Simulation summary

r2SCAN+rVV10 run on triclinic thallium carbodiimide in P-1, No. 2 finished: cell volume per atom = 19.6 Å3/atom
r2SCANh run on orthorhombic ruthenium sesquisilicide finished: cell volume per atom = 13.6 Å3/atom [measured: volume = 13.45 Å³/atom (diffraction)]
HSE06+D3 run on tetragonal AgInSnSe₄ in I-4, No. 82 finished: cell volume per atom = 26.7 Å3/atom
r2SCAN0 run on rhombohedral BaSrO₂ in R-3m, No. 166 finished: cell volume per atom = 18.9 Å3/atom
HSE06+D3 run on tetragonal Li₂HgSiTe₄ in I-42m, No. 121 finished: cell volume per atom = 28.2 Å3/atom
r2SCAN+D4 run on ScSbS3 in R-3m finished: cell volume per atom = 23.1 Å3/atom
r2SCAN+rVV10 run on LiZnP in F-43m finished: cell volume per atom = 15.3 Å3/atom [measured: volume = 16.08 Å³/atom (diffraction)]
r2SCAN+rVV10 run on 1T-TiSeS finished: cell volume per atom = 20.7 Å3/atom
DFT-r2SCAN run on triclinic Gd₈Ga₇AlO₂₄ in P-1, No. 2 finished: cell volume per atom = 11.1 Å3/atom
DFT-r2SCAN run on orthorhombic LaNiIr in Imma, No. 74 finished: cell volume per atom = 17.6 Å3/atom
DFT-r2SCAN run on monoclinic Sr₂HoIrO₆ in C2/m, No. 12 finished: cell volume per atom = 13.7 Å3/atom
DFT-r2SCAN run on tetragonal ScRu₄Sn₃ in I4/mmm, No. 139 finished: cell volume per atom = 16.2 Å3/atom
DFT-r2SCAN run on Zr4Fe4Si7 in I4/mmm finished: cell volume per atom = 14.3 Å3/atom [measured: volume = 14.46 Å³/atom (diffraction)]
r2SCAN+U run on monoclinic Li₄Fe₃Cr₃Sb₂O₁₆ in Cm, No. 8 finished: cell volume per atom = 10.3 Å3/atom
r2SCAN+rVV10 run on triclinic cadmium pyrophosphate in P-1, No. 2 finished: cell volume per atom = 11.9 Å3/atom [measured: volume = 12.12 Å³/atom (292 K, diffraction)]
DFT-r2SCAN run on monoclinic Ta₂₄Mo₂₄C₂₄F in P2/m, No. 10, spin-restricted finished: cell volume per atom = 13.1 Å3/atom